Formula  Space group  Case  Functional  Remark  Result  expt.
InGa3O6  Cm  -  PBEsol  doubtful  direction-averaged hole mass mh (harmonic mean) 3.221 m_0  -
ZnSe  -  -  MS2  -  mean atomic volume 22.6 Å3/atom  volume 22.55 Å³/atom (diffraction)
GaN  P63/mmc  -  r2SCAN+D3(BJ)  -  mean atomic volume 9.6 Å3/atom  GaN (P63mc): volume 11.52 Å³/atom (diffraction)
AgFeRhF6  P4_2nm  -  r2SCAN  -  magnetic moment per atom 0.45 Bohr magnetons per atom  -
RuCo2Ni2Si10  R-3m  -2% biaxial strain in the (0001) plane  PBE  -  mean atomic volume 13.1 Å3/atom  -
Al2SeS  P-6m2  -  rev-vdW-DF2  -  direction-averaged hole mass mh (harmonic mean) 0.518 m_0  -
Hf2TiVN4  Cmmm  +1% biaxial strain in the (001) plane  LDA  -  theoretical band gap Eg 0.00 eV  -
HfRhGe  P-62m  -3% biaxial strain in the (0001) plane  r2SCAN  -  strain perpendicular to the (0001) plane 3.217 %  -
CuPt-ordered GaAlAs2  -  -  PBE  -  frequency of the lowest Γ-point optical mode (negative values denote imaginary frequencies) 66.22 cm-1  -
VMoN2  P-3m1  +2.4% biaxial strain in the (0001) plane, other dimensions held  PBEsol  -  mean density of states in a window of roughly ±0.2 eV centred on EF 0.497 states/eV per atom; average electron speed at the Fermi level 4.649 10⁵ m/s; E_strain 25.27 meV/atom; mean in-plane stress σ∥ (positive = tensile) 17.74 GPa  -
PtMoS4  P-3m1  -  optB88-vdW  -  mean atomic volume 19.1 Å3/atom  -
Mg2PdZn  P4/mmm  +0.5% uniaxial strain along [001]  PET-OMat-S (machine-learned potential)  -  mean atomic volume 17.0 Å3/atom  -
In2GaTe2S2  Pm  +3% uniaxial strain along [100]  PBE+D3(BJ)  -  mean density of states in a window of roughly ±0.4 eV centred on EF 0.267 states/eV per atom; E_strain 2.663 meV/atom; axial stress under uniaxial loading (tensile positive) 1.047 GPa  -
MgSiN2  R3m  -  PET-OMAD-S+D3(BJ) (machine-learned potential)  without LO-TO splitting  highest phonon wavenumber at q = 0 (without LO–TO splitting) 1044 cm-1  MgSiN2 (wurtzite-derived orthorhombic, Pna21): highest zone-centre phonon 1026 cm⁻¹ (powder, Raman)
GeSn2S3Se3  P3m1  -  LAK  -  conduction-band effective mass 0.41 m_0  -
Hf2Ti2S4TeSe3  -  sheet, +0.75% uniaxial strain along a shortest lattice vector  PBEsol  doubtful  workfunction 5.37 eV  -
ZnIn2P2I2  R3m  on the lattice of ZnIn2P2Br2  rVV10  -  mean density of states in a window of roughly ±0.4 eV centred on EF 0.315 states/eV per atom  -
CoNiSi4  P4/mmm  -4.5% biaxial strain in the (001) plane  LDA  -  mean density of states in a window of roughly ±0.2 eV centred on EF 0.168 states/eV per atom; E_strain 38.82 meV/atom; mean in-plane stress σ∥ (positive = tensile) -11.61 GPa  -
Ag3Mo  Fm-3m  -  PBE  not the ground state  magnetic moment per atom 0.21 Bohr magnetons per atom  -
SnSiO4  P2_1  -  PBEsol  -  theoretical direct band gap 3.170 eV  -
Al3AsSb2  Imm2  -  PBE  -  incompressibility 54 GPa  -
CaSrNb2O6  Pmm2  -  MACE-MPA-0 (machine-learned potential)  -  incompressibility 159 GPa  -
NbW2Ta  P2/m  -2.4% biaxial strain in the (001) plane  PET-OMat-S (machine-learned potential)  -  E_strain 17.32 meV/atom; mean in-plane stress σ∥ (positive = tensile) -7.123 GPa  -
NaBrF2  R-3m  -  PBEsol  -  conduction-band effective mass 0.90 m_0  -